{"formula": "ZnAl₂SnN₄", "sg": "Pm", "case": "Bi substitutional on Sn (Bi(Sn)), substituted fraction x = 1/4", "xc": "revM11", "remark": "doubtful", "calculated widest DOS gap near the Fermi level EF [eV]": 5.799}
{"formula": "TaMoSe₃Te", "case": "ultrathin sheet", "xc": "r²SCAN", "calculated widest DOS gap near the Fermi level EF [eV]": 0.933, "calculated ε(lowest unoccupied) − ε(highest occupied) [eV]": 0.271}
{"formula": "Cd₆SSe₂Te₃", "sg": "Pmm2", "xc": "HSE06", "calculated widest DOS gap near the Fermi level EF [eV]": 1.317, "calculated ε(lowest unoccupied) − ε(highest occupied) [eV]": 1.317}
{"formula": "CdZn2O3", "sg": "P21", "case": "neutral O interstitial, 24-atom cell", "xc": "HLE17", "calculated widest DOS gap near the Fermi level EF [eV]": 1.742, "calculated ε(lowest unoccupied) − ε(highest occupied) [eV]": 1.742}
{"formula": "AgTl₂CrCl₆", "sg": "C2/m", "xc": "HLE17", "calculated widest DOS gap near the Fermi level EF [eV]": 1.286, "calculated ε(lowest unoccupied) − ε(highest occupied) [eV]": 1.286}
{"formula": "PdB₂₃Si₈", "sg": "Cm", "xc": "HSE06", "calculated widest DOS gap near the Fermi level EF [eV]": 0.480, "calculated ε(lowest unoccupied) − ε(highest occupied) [eV]": 0.000}
{"formula": "Ca₆S₅", "sg": "C2/m", "case": "Sb substitutional on S (Sb(S)) (site 3 of 3), substituted fraction x = 1/15", "xc": "HSE06", "remark": "doubtful: the result may have an error that comes from the set-up or the analysis", "calculated widest DOS gap near the Fermi level EF [eV]": 0.558}
{"formula": "YCuTe₂", "sg": "P2/m", "case": "Sb substitutional on Te (Sb(Te)) (next to 2 Cu), substituted fraction x = 1/16", "xc": "HSE06", "calculated widest DOS gap near the Fermi level EF [eV]": 0.624, "calculated ε(lowest unoccupied) − ε(highest occupied) [eV]": 0.000, "experimental value": "undoped YCuTe2 (low-temperature trigonal, P-3m1): band gap = 0.6 eV (ceramic)"}
{"formula": "SrCrF₅", "sg": "C2/c", "xc": "DD-RSH-CAM", "calculated widest DOS gap near the Fermi level EF [eV]": 10.59, "calculated ε(lowest unoccupied) − ε(highest occupied) [eV]": 10.59, "max. atomic spin moment ms [μ_B]": 2.916}
{"formula": "Na₂Li₂NpO₅", "sg": "Cm", "xc": "MS1", "remark": "doubtful", "calculated widest DOS gap near the Fermi level EF [eV]": 1.521}
{"formula": "HfTiS4", "sg": "P21/m", "case": "neutral S interstitial, 36-atom cell", "xc": "HSE06+D3(BJ)", "calculated widest DOS gap near the Fermi level EF [eV]": 1.237, "calculated ε(lowest unoccupied) − ε(highest occupied) [eV]": 1.237}
{"formula": "ScIn₂AlN₄", "sg": "Amm2", "case": "Cd substitutional on Sc (Cd(Sc)), substituted fraction x = 1/4", "xc": "HISS", "calculated widest DOS gap near the Fermi level EF [eV]": 1.219, "calculated ε(lowest unoccupied) − ε(highest occupied) [eV]": 0.806, "M_tot per cell [μ_B]": 1, "max. atomic spin moment ms [μ_B]": 0.354}
{"formula": "FePS", "sg": "P2₁/c", "xc": "HSE06", "remark": "doubtful: the k-points may have missed a band edge, or a crossing of bands", "calculated widest DOS gap near the Fermi level EF [eV]": 1.386, "calculated ε(lowest unoccupied) − ε(highest occupied) [eV]": 1.386, "experimental value": "band gap = 0.25 eV (arsenopyrite type, ceramic, thermal gap, from resistivity above 500 K, resistivity vs temperature)"}
{"formula": "Th3P4-type trizirconium tetranitride", "case": "Re substitutional on Zr (Re(Zr)), substituted fraction x = 1/12", "xc": "HISS", "calculated widest DOS gap near the Fermi level EF [eV]": 1.203, "calculated ε(lowest unoccupied) − ε(highest occupied) [eV]": 1.203, "M_tot per cell [μ_B]": 1, "max. atomic spin moment ms [μ_B]": 0.511, "experimental value": "undoped Zr3N4 (cubic Th3P4 type, I-43d): band gap = 1.6 eV (direct; spectroscopy combined with theory, soft X-ray spectroscopy)"}
{"formula": "Si₂CN₄", "sg": "Aea2", "xc": "HSE06", "calculated widest DOS gap near the Fermi level EF [eV]": 5.786, "calculated ε(lowest unoccupied) − ε(highest occupied) [eV]": 5.786}
{"formula": "TiSi2C3", "sg": "P3m1", "case": "neutral Si-on-C antisite (next to 1 Si and 3 Ti), 54-atom cell", "xc": "HSE06", "calculated widest DOS gap near the Fermi level EF [eV]": 1.521, "calculated ε(lowest unoccupied) − ε(highest occupied) [eV]": 1.521}
{"formula": "ordered Mg₀.₅Cd₀.₅Te", "sg": "Pmc2₁", "case": "Ag substitutional on Mg (Ag(Mg)), substituted fraction x = 1/8", "xc": "HSE06+SOC", "remark": "doubtful: the k-mesh, or the interpolation on it, may be too coarse", "calculated widest DOS gap near the Fermi level EF [eV]": 1.645}
{"formula": "CuCo2As2O8", "sg": "P-1", "case": "Ge substituting for As, 1 in 8", "xc": "r2SCAN+rVV10", "calculated widest DOS gap near the Fermi level EF [eV]": 0.405, "calculated ε(lowest unoccupied) − ε(highest occupied) [eV]": 0.000}
{"formula": "AgAuCl4", "case": "neutral Cl-on-Au antisite in a sheet, 36-atom cell", "xc": "HISS", "calculated widest DOS gap near the Fermi level EF [eV]": 3.048, "calculated ε(lowest unoccupied) − ε(highest occupied) [eV]": 3.048}
{"formula": "Cs₂PaF₇", "sg": "C2/c", "case": "neutral interstitial H (Hᵢ), supercell size: 40 atoms", "xc": "HSE06", "calculated widest DOS gap near the Fermi level EF [eV]": 4.396, "calculated ε(lowest unoccupied) − ε(highest occupied) [eV]": 4.396, "M_tot per cell [μ_B]": 1}
{"formula": "Y₁₅RuO₂₄", "sg": "R-3", "xc": "AM05", "calculated widest DOS gap near the Fermi level EF [eV]": 1.876, "calculated ε(lowest unoccupied) − ε(highest occupied) [eV]": 0.000}
{"formula": "Sr2LaNbN4", "sg": "Pmn21", "xc": "r2SCANh", "calculated widest DOS gap near the Fermi level EF [eV]": 2.704, "calculated ε(lowest unoccupied) − ε(highest occupied) [eV]": 2.704}
{"formula": "Mg3Sn2ZnO6", "sg": "Pm", "case": "neutral O vacancy (next to 4 Mg), 24-atom cell", "xc": "vdW-DF2", "calculated widest DOS gap near the Fermi level EF [eV]": 1.020, "calculated ε(lowest unoccupied) − ε(highest occupied) [eV]": 1.020}
{"formula": "portlandite (CaH₂O₂)", "xc": "r²SCAN", "calculated widest DOS gap near the Fermi level EF [eV]": 4.962, "calculated ε(lowest unoccupied) − ε(highest occupied) [eV]": 4.962}